Simulation summary

compound  symmetry  system  theory  remark  result  measured
GeSc2Se2Te2  -  sheet, -1% biaxial strain in its plane  rev-vdW-DF2  -  average nearest-neighbor distance ⟨d_NN⟩ 2.749 Å; geometric thickness (center to center of the outermost atoms) 10.63 Å; minimum first-shell distance around Sc 2.779 Å; d_max from Sc to its first coordination shell 2.840 Å  -
WMoS2Se2  P3m1  -  PBE+D3(BJ)  -  atomic volume 18.5 Å3/atom  -
Cu8O3S  P-42m  -1% uniaxial strain parallel to [110]  DFT-PBEsol  -  atomic volume 14.0 Å3/atom  -
alpha-Sn  -  -1.6% uniaxial strain parallel to [001]  PET-OMAD-S (machine-learned potential)  -  ΔE vs. the undeformed cell 0.978 meV/atom; uniaxial tensile stress (negative in compression) -0.539 GPa  -
TaCu  R-3m  +2.25% biaxial strain parallel to (0001), zero out-of-plane strain  DFT-PBEsol  doubtful  ΔE vs. the undeformed cell 18.66 meV/atom  -
TiWC  P3m1  -  DFT-r2SCAN  -  atomic volume 12.5 Å3/atom  -
ZnSiN2  R3m  -  PET-MAD-S 1.6 (machine-learned potential)  -  lowest ω_opt(Γ) (< 0 if imaginary) 181.8 1/cm  -
CdSnO3  C2/m  -3% isotropic strain within the (001) plane  DFT-r2SCAN  -  unit-cell edge length a 11.91 Å; unit-cell parameter b 3.167 Å; cell parameter along the c axis 6.830 Å; density 7.248 g cm⁻³; average nearest-neighbor distance ⟨d_NN⟩ 2.064 Å; minimum first-shell distance around Sn 1.976 Å  unstrained CdSnO3 (perovskite type, Pnma): density = 7.615 g/cm³ (X-ray cell volume)
8H-ZnS  P6_3mc  +1% isotropic strain within the (0001) plane  PBEsol+D3(BJ)  -  m_e* 0.17 m_0  unstrained ZnS (phase not stated): electron mass = 0.28 m_e (300 K)
Ge2CO2  -  atomically thin sheet, biaxial strain ε_∥ = +3%  PBE+D3(BJ)  -  ΔE vs. the undeformed cell 18.10 meV/atom; average in-plane stress (tensile positive) 4.713 N/m  -
Ru3AgS3  P6_3/m  with the lattice vectors of Mo3AgS3  SCAN  -  density of electronic states g(E) within roughly 0.4 eV on either side of the Fermi level 0.681 states/eV per atom  -
Cu2InAlO4  P-3m1  -1.5% uniaxial strain parallel to [0001]  MACE-MPA-0 (machine-learned potential)  -  atomic volume 12.2 Å3/atom  -
R-Nb2O5  -  +2% uniaxial strain parallel to [100]  DFT-PBE  -  calculated smallest direct gap 2.726 eV  unstrained Nb2O5 (orthorhombic, Pbam): band gap = 3.5 eV
Cd2SSe  R3m  +1.5% isotropic strain within the (0001) plane  DFT-PBEsol  -  m_e* 0.07 m_0  -
NbReS2Se2  P3m1  -  DFT-r2SCAN  doubtful: it includes the strain energy of another functional's geometry  formation energy -0.66 eV per atom  -
BN  -  atomically thin sheet, uniaxial ε = -1.2% along the shortest lattice translation  DFT-PBEsol  doubtful: it includes the strain energy of another functional's geometry  ΔE vs. the undeformed cell 1.672 meV/atom  -
MgCuZn4O6  P3m1  at 4 GPa  DFT-PBE  -  atomic volume 11.9 Å3/atom  -
Hf2RuNiSi2  R-3m  -  revPBE  doubtful  density of electronic states g(E) within roughly 0.2 eV on either side of the Fermi level 0.269 states/eV per atom  -
frohbergite (FeTe2)  -  -  DFT (LDA)  -  atomic volume 19.7 Å3/atom  volume = 21.44 Å³/atom (diffraction)
Ba2ZrTiO6  P4/mmm  -2.4% isotropic strain within the (001) plane  MACE-MPA-0 (machine-learned potential)  -  ΔE vs. the undeformed cell 17.53 meV/atom; ⟨σ_∥⟩ (tension positive) -8.696 GPa  -
NiPdGe2  Pmn2_1  -  r2SCAN+rVV10  -  density of electronic states g(E) within roughly 0.2 eV on either side of the Fermi level 0.266 states/eV per atom  -
ZrWO5  Pmm2  under 20 GPa pressure  DFT-PBE  -  unit-cell edge length a 3.723 Å; unit-cell parameter b 7.183 Å; cell parameter along the c axis 6.247 Å; density 7.059 g cm⁻³; average nearest-neighbor distance ⟨d_NN⟩ 1.880 Å; minimum first-shell distance around Zr 1.940 Å  -
AgAuO  P4/mmm  at 2.5 GPa  DFT-PBE  -  calculated energy band gap 0.00 eV  -
β-GaSe  P6_3/mmc  -  DFT (LDA)  -  atomic volume 23.6 Å3/atom  volume = 24.24 Å³/atom (diffraction)
berndtite (SnS2)  P-3m1  -  HSEsol  -  calculated energy band gap 1.99 eV  band gap = 2.1 eV (berndtite)
HfTiO4  P-4m2  -  DFT-PBEsol  -  formation energy -3.21 eV per atom  HfTiO4 (orthorhombic alpha-PbO2 type, disordered, Pbcn): formation enthalpy = -2034 kJ/mol (powder, 298 K, oxide-melt solution calorimetry with tabulated oxide enthalpies)
Ca3SiSe  P3m1  -  LAK  doubtful: it includes the strain energy of another functional's geometry  formation energy -0.88 eV per atom  -
HfPtSi  F-43m  -  DFT-r2SCAN  without LO-TO splitting  highest optical phonon frequency at Γ 260 1/cm  -
Ba3SSe2  P-6m2  -  PET-OMat-S+D3(BJ) (machine-learned potential)  without LO-TO splitting  highest optical phonon frequency at Γ 238 1/cm  -
Li3OCl  Pm-3m  -  DFT-PBEsol  -  unit-cell edge length a 3.841 Å; density 2.117 g cm⁻³; average nearest-neighbor distance ⟨d_NN⟩ 2.080 Å; minimum first-shell distance around O 1.921 Å; d_max from O to its first coordination shell 1.921 Å  a = 3.91 Å (antiperovskite)
AgBiCl4  -  atomically thin sheet  DFT-PBEsol  -  calculated smallest direct gap 1.641 eV  -
Na2H3CO4F  P2_1/m  +1% isotropic strain within the (010) plane  PBE+D3(BJ)  -  m_e* 0.59 m_0  -